Computed values

[PET-OMat-S (machine-learned potential)] Y2ZrIr3 (P-3m1): lowest optical phonon at the zone centre (negative if imaginary) = 60.64 cm⁻¹
[TPSS] Y6O (P-31m): density of states within about 0.2 eV of the Fermi level = 1.431 states/eV per atom
[DFT-PBEsol] YAl2Ga2N5 (R3m) (remark: doubtful: the cell is unstable against strain in DFT): elastic constant C11 = 199.0 GPa, elastic constant C12 = 200.2 GPa, elastic constant C13 = 80.72 GPa, elastic constant C33 = 372.1 GPa, elastic constant C44 = -504.9 GPa
[DFT (LDA)] TiAl (Pnma): density of states within about 0.2 eV of the Fermi level = 0.610 states/eV per atom, energy relative to the P4/mmm structure = 29.51 meV/atom
[DFT-PBEsol] TaIrSi (F-43m): bulk modulus = 229 GPa
[DFT-PBEsol] EuGe2-type BaSi2, uniaxial strain ε = -2.4% along [0001] (remark: without LO-TO splitting): highest zone-center phonon = 411 cm-1 [experiment: BaSi2 (orthorhombic, Pnma): highest zone-centre phonon = 486 cm⁻¹ (film, Raman microscopy)]
[DFT-PBEsol] Sc3PtNi2 (P4/mmm): lowest optical phonon at the zone centre (negative if imaginary) = 79.77 cm⁻¹, resistivity from phonons at 300 K (in the basal plane) = 10.54 μΩ cm, resistivity from phonons at 300 K (along c) = 11.49 μΩ cm, electron-phonon coupling constant λ = 0.322, electrons' mean free path at 300 K = 7.552 nm
[rMS-RPBEl] dhcp Pd (P63/mmc): volume = 15 Å³/atom [experiment: Pd (Fm-3m): volume = 14.75 Å³/atom (diffraction)]
[MACE-MPA-0 (machine-learned potential)] K3NaH2O2Cl2 (Pm): volume = 21 Å³/atom
[DFT-r2SCAN] B19 TiPd: formation energy = -0.6 eV/atom
[DFT-PBEsol] ScYO3 (R-3): volume = 13 Å³/atom
[PET-OMat-S (machine-learned potential)] Cd3Hg3Se5Te (P3m1), (10-10)-plane biaxial strain: -1%: lowest optical phonon at the zone centre (negative if imaginary) = 14.96 cm⁻¹
[PET-OMat-S+D3(BJ) (machine-learned potential)] Bi2Se2Te (R3m): mean lattice thermal conductivity at 300 K = 1.875 W/(m K), lattice thermal conductivity across the c axis at 300 K = 2.303 W/(m K), lattice thermal conductivity along the c axis at 300 K = 1.021 W/(m K), mean lattice thermal conductivity at 300 K with a single isotope of each element = 1.884 W/(m K) [experiment: Bi2Se2Te (R-3m): thermal conductivity = 1.45 W/(m K) (n-type)]
[MACE-MPA-0+D3(BJ) (machine-learned potential)] ScAuO2 (R-3m): volume = 14 Å³/atom
[r2SCAN+SOC] Na2AgTlBr5Cl (P1): energy of mixing from Na2AgTlCl6 and Na2AgTlBr6 in the R3 structure = 2.341 meV/atom
[DFT-HSE06] BaZnAg2Ga (I4mm): calculated band gap = 0.0 eV
[DFT-r2SCAN] ordered Cd0.5Hg0.5S (I-42d): lowest optical phonon at the zone centre (negative if imaginary) = 28.58 cm⁻¹
[MS1] Ti2NbIr9 (P-3m1): density of states within about 0.4 eV of the Fermi level = 0.579 states/eV per atom
[r2SCAN+SOC] SrAgSn (P63/mmc) (remark: doubtful: it relaxed to a cell whose proportions differ from the given one's by over 8%): bulk modulus = 34 GPa
[AM05] Zr2HfC2N (P-3m1), on the lattice of Zr2NbC2N: density of states within about 0.2 eV of the Fermi level = 0.173 states/eV per atom
[DFT-HSE06] KRb3Ag4Se4 (I4mm): calculated band gap = 1.4 eV
[mBEEF] Cs2TiTeO6 (Fm-3m): onset of strong absorption (10 per μm) = 2.210 eV, reflectance at 589 nm = 27.26 %, refractive index at 589 nm = 3.141, extinction coefficient at 589 nm = 0.351, refractive index at 193 nm = 2.033, extinction coefficient at 193 nm = 1.091
[DFT-PBEsol] Cs2BaCa2Se4 (C2/m): mean electronic relative permittivity = 4.249, long-wavelength refractive index (mean over directions) = 2.061
[r2SCAN+rVV10] MgCoGe (P4/nmm), -0.75% biaxial strain in the (001) plane: calculated band gap = 0.0 eV
[DFT-PBEsol] SnP2 (Pa-3): density of states within about 0.4 eV of the Fermi level = 0.235 states/eV per atom
[DFT-r2SCAN] AgNi2VS4 (P-42m): lattice constant a = 5.337 Å, lattice constant c = 5.811 Å, density = 4.058 g/cm³, mean distance to the nearest neighbour = 2.254 Å, shortest distance from Ni to its first shell of neighbours = 2.224 Å, longest distance from Ni to its first shell of neighbours = 2.224 Å
[PET-OMAD-S (machine-learned potential)] HgTe (P3221), -2% biaxial strain in the (11-20) plane (remark: without LO-TO splitting): highest zone-center phonon = 171 cm-1 [experiment: HgTe (zinc blende, F-43m): highest zone-centre phonon = 116 cm⁻¹ (film, 1.5 K, resonant Raman scattering)]
[DFT-r2SCAN] Y2GeMoO8 (I-4): lowest optical phonon at the zone centre (negative if imaginary) = 98.96 cm⁻¹
[DFT-PBEsol] BaCaAg2Sn2 (Imm2), -2.25% biaxial strain in the (100) plane (remark: without LO-TO splitting): highest zone-center phonon = 164 cm-1
[DFT-HSE06] BaAlGeF (P4/nmm): calculated band gap = 0.0 eV
[SevenNet-0+D3(BJ) (machine-learned potential)] GaBrI2 (P-1), at 4 GPa: lowest optical phonon at the zone centre (negative if imaginary) = 34.76 cm⁻¹
[r2SCAN+D3(BJ)-ATM] Na3TaSe4 (I-42m), at 3 GPa: calculated band gap = 2.5 eV